{"formula": "Y₄SnSbS₂", "sg": "P2/m", "xc": "vdW-DF3-opt2", "D(E) averaged from about 0.2 eV below to about 0.2 eV above E_F [states/eV per atom]": 0.395}
{"formula": "PtPd3Ge4", "sg": "Pm", "xc": "PET-MAD-S 1.6 (machine-learned potential)", "lowest zone-centre optic mode frequency (negative when imaginary) [cm^-1]": 71.87}
{"formula": "KAgC2N2", "sg": "R-3m", "case": "-1% uniaxial strain along [1-100]", "xc": "PET-OMAD-S (machine-learned potential)", "volume [Å3/atom]": 23.4, "expt.": "unstrained KAgC2N2 (P-31c): volume 23.02 Å³/atom (diffraction)"}
{"formula": "MgLa₃Mn", "sg": "Pm3̄m", "xc": "rSCAN", "volume [Å3/atom]": 30.0}
{"formula": "BaPtTeO₆", "sg": "P312", "xc": "PBEsol", "calculated smallest valence-to-conduction band gap at the same k-point [eV]": 2.188}
{"formula": "Mn₃Pt", "sg": "Pm3̄m", "case": "120° magnetic order", "xc": "PBEsol", "net magnetization [μB/atom]": 0.00}
{"formula": "ScO₂", "sg": "Fm3̄m", "xc": "MACE-MPA-0 (machine-learned potential)", "E_form [eV per atom]": -2.73}
{"formula": "Mo4TiSTe9", "sg": "Cm", "xc": "GAM", "D(E) averaged from about 0.4 eV below to about 0.4 eV above E_F [states/eV per atom]": 0.406}
{"formula": "C₁₂H₂₄N₂S₂", "sg": "P1̄", "xc": "HISS", "effective mass of electrons [m0]": 2.96}
{"formula": "TiMo₃As₈", "sg": "Pm", "xc": "PBEsol", "volume [Å3/atom]": 16.4}
{"formula": "Ti2MoAl", "sg": "P4/mmm", "xc": "MACE-MPA-0 (machine-learned potential)", "elastic constant C44 [GPa]": 72.27, "ν (Hill average)": 0.284, "aggregate compressional wave velocity V_P [km/s]": 6.434, "transverse wave speed c_T in a polycrystalline solid [km/s]": 3.535, "θ_D from elastic constants [K]": 462.5}
{"formula": "CSe₂", "sg": "Pnma", "xc": "HSE06+D3", "calculated smallest valence-to-conduction band gap at the same k-point [eV]": 3.434, "hole eff. mass (directional harmonic avg.) [m0]": 1.585}